{"compound": "Cu2CdSiSe2S2", "space_group": "C2, No. 5", "method": "r²SCAN", "slope of ω(P) for the highest-energy phonon [cm-1/GPa]": 8.5, "Grüneisen constant of the highest-frequency vibration": 1.30, "minimum mode Grüneisen parameter for frequencies at or above 50 cm-1": -1.9, "K [GPa]": 74}
{"compound": "LaZn5", "space_group": "P6/mmm, No. 191", "method": "r²SCAN", "slope of ω(P) for the highest-energy phonon [cm-1/GPa]": 5.2, "Grüneisen constant of the highest-frequency vibration": 1.94, "minimum mode Grüneisen parameter for frequencies at or above 50 cm-1": 1.2, "K [GPa]": 80}
{"compound": "SrBe2N2", "space_group": "I4/mcm", "method": "r²SCAN", "slope of ω(P) for the highest-energy phonon [cm-1/GPa]": 9.2, "Grüneisen constant of the highest-frequency vibration": 0.86, "minimum mode Grüneisen parameter for frequencies at or above 50 cm-1": -0.1, "K [GPa]": 98}
{"compound": "spinel AgIn5S8", "method": "r²SCAN", "slope of ω(P) for the highest-energy phonon [cm-1/GPa]": 7.5, "Grüneisen constant of the highest-frequency vibration": 1.49, "minimum mode Grüneisen parameter for frequencies at or above 50 cm-1": 0.7, "K [GPa]": 73}
{"compound": "MnCoRhGa", "space_group": "F-43m, No. 216", "method": "r²SCAN", "slope of ω(P) for the highest-energy phonon [cm-1/GPa]": 2.7, "Grüneisen constant of the highest-frequency vibration": 1.80, "minimum mode Grüneisen parameter for frequencies at or above 50 cm-1": 1.8, "K [GPa]": 169}
{"compound": "Ge3(PO4)F3", "space_group": "P1", "method": "r²SCAN", "slope of ω(P) for the highest-energy phonon [cm-1/GPa]": -2.4, "Grüneisen constant of the highest-frequency vibration": -0.02, "K [GPa]": 11}
{"compound": "CuO", "space_group": "P42/mmc", "method": "r²SCAN", "slope of ω(P) for the highest-energy phonon [cm-1/GPa]": 4.2, "Grüneisen constant of the highest-frequency vibration": 1.07, "minimum mode Grüneisen parameter for frequencies at or above 50 cm-1": -0.07, "K [GPa]": 159}
{"compound": "MnPt5", "space_group": "Cmmm, No. 65", "method": "r²SCAN", "slope of ω(P) for the highest-energy phonon [cm-1/GPa]": 2.1, "Grüneisen constant of the highest-frequency vibration": 2.36, "minimum mode Grüneisen parameter for frequencies at or above 50 cm-1": 2.36, "K [GPa]": 239}
{"compound": "reidite (ZrSiO4)", "space_group": "I41/a", "method": "r²SCAN", "slope of ω(P) for the highest-energy phonon [cm-1/GPa]": 4.4, "Grüneisen constant of the highest-frequency vibration": 1.20, "minimum mode Grüneisen parameter for frequencies at or above 50 cm-1": -0.47, "K [GPa]": 243, "expt.": "ZrSiO4 (zircon, I41/amd): bulk modulus = 227 GPa"}
{"compound": "Li2PtO3", "space_group": "C2/m, No. 12", "method": "r²SCAN", "slope of ω(P) for the highest-energy phonon [cm-1/GPa]": 3.7, "Grüneisen constant of the highest-frequency vibration": 0.70, "minimum mode Grüneisen parameter for frequencies at or above 50 cm-1": 0.31, "K [GPa]": 115}
{"compound": "spinel CuCr2Te4", "method": "r²SCAN+rVV10", "slope of ω(P) for the highest-energy phonon [cm-1/GPa]": 5.9, "Grüneisen constant of the highest-frequency vibration": 1.56, "minimum mode Grüneisen parameter for frequencies at or above 50 cm-1": -0.2, "K [GPa]": 65}
{"compound": "K3GaO3", "space_group": "C2/m", "method": "r²SCAN", "slope of ω(P) for the highest-energy phonon [cm-1/GPa]": 8.8, "Grüneisen constant of the highest-frequency vibration": 0.58, "minimum mode Grüneisen parameter for frequencies at or above 50 cm-1": 0.3, "K [GPa]": 43}
{"compound": "VF4", "space_group": "P2_1/c, No. 14", "method": "r²SCAN+U+rVV10", "slope of ω(P) for the highest-energy phonon [cm-1/GPa]": 1.9, "Grüneisen constant of the highest-frequency vibration": 0.06, "minimum mode Grüneisen parameter for frequencies at or above 50 cm-1": 0.03, "K [GPa]": 25}
{"compound": "ZrNi2P2", "space_group": "I4/mmm", "method": "r²SCAN", "slope of ω(P) for the highest-energy phonon [cm-1/GPa]": 7.0, "Grüneisen constant of the highest-frequency vibration": 2.92, "minimum mode Grüneisen parameter for frequencies at or above 50 cm-1": 1.97, "K [GPa]": 188}
{"compound": "calcite-type InBO3", "method": "r²SCAN", "slope of ω(P) for the highest-energy phonon [cm-1/GPa]": 5.2, "Grüneisen constant of the highest-frequency vibration": 0.70, "minimum mode Grüneisen parameter for frequencies at or above 50 cm-1": -0.92, "K [GPa]": 167, "expt.": "bulk modulus = 158 GPa (synchrotron powder XRD in a diamond anvil cell at room temperature)"}
{"compound": "TeSe2", "space_group": "C2, No. 5", "method": "r²SCAN+rVV10", "slope of ω(P) for the highest-energy phonon [cm-1/GPa]": -11.9, "Grüneisen constant of the highest-frequency vibration": -1.04, "minimum mode Grüneisen parameter for frequencies at or above 50 cm-1": -1.04, "K [GPa]": 17}
{"compound": "Cu(NO3)2", "space_group": "Pmn21", "method": "r²SCAN", "slope of ω(P) for the highest-energy phonon [cm-1/GPa]": -1.1, "Grüneisen constant of the highest-frequency vibration": -0.01, "minimum mode Grüneisen parameter for frequencies at or above 50 cm-1": -0.02, "K [GPa]": 16}
{"compound": "Ba2SiTe4", "space_group": "P2_1/m, No. 11", "method": "r²SCAN+rVV10", "slope of ω(P) for the highest-energy phonon [cm-1/GPa]": 5.2, "Grüneisen constant of the highest-frequency vibration": 0.37, "minimum mode Grüneisen parameter for frequencies at or above 50 cm-1": 0.2, "K [GPa]": 26}
{"compound": "anti-ThCr2Si2-type La2BiO2", "method": "r²SCAN", "slope of ω(P) for the highest-energy phonon [cm-1/GPa]": 6.5, "Grüneisen constant of the highest-frequency vibration": 0.94, "minimum mode Grüneisen parameter for frequencies at or above 50 cm-1": 0.72, "K [GPa]": 63}
{"compound": "NdOsSi3", "space_group": "I4mm", "method": "r²SCAN", "slope of ω(P) for the highest-energy phonon [cm-1/GPa]": 3.8, "Grüneisen constant of the highest-frequency vibration": 1.18, "minimum mode Grüneisen parameter for frequencies at or above 50 cm-1": 1.18, "K [GPa]": 129}
{"compound": "sillenite Bi12SiO20", "method": "r²SCAN", "slope of ω(P) for the highest-energy phonon [cm-1/GPa]": 7.1, "Grüneisen constant of the highest-frequency vibration": 0.55, "minimum mode Grüneisen parameter for frequencies at or above 50 cm-1": 0.1, "K [GPa]": 64, "expt.": "bulk modulus = 63 GPa (powder, synchrotron X-ray diffraction under pressure)"}
{"compound": "pyrophanite (MnTiO3)", "space_group": "R-3", "method": "r²SCAN+U", "slope of ω(P) for the highest-energy phonon [cm-1/GPa]": 3.0, "Grüneisen constant of the highest-frequency vibration": 0.77, "minimum mode Grüneisen parameter for frequencies at or above 50 cm-1": 0.77, "K [GPa]": 174, "expt.": "bulk modulus = 170 GPa"}
{"compound": "filled skutterudite EuFe4P12", "method": "r²SCAN", "slope of ω(P) for the highest-energy phonon [cm-1/GPa]": 4.4, "Grüneisen constant of the highest-frequency vibration": 1.63, "minimum mode Grüneisen parameter for frequencies at or above 50 cm-1": 0.33, "K [GPa]": 157}
{"compound": "Sr3Ga3SbSi2O14", "space_group": "P321, No. 150", "method": "r²SCAN", "slope of ω(P) for the highest-energy phonon [cm-1/GPa]": 4.2, "Grüneisen constant of the highest-frequency vibration": 0.47, "minimum mode Grüneisen parameter for frequencies at or above 50 cm-1": -1.1, "K [GPa]": 110}